First-principles data

PBE predicts that Ag2PbO2 [C2/c, no. 15] has a lattice parameter a of 8.798 Å, a b of 9.130 Å, a lattice parameter c of 6.238 Å and a conventional unit cell angle β of 131.8 degrees. Experimentally, it has b = 8.704 Å (crystal structure refinement, on the paper's own axes).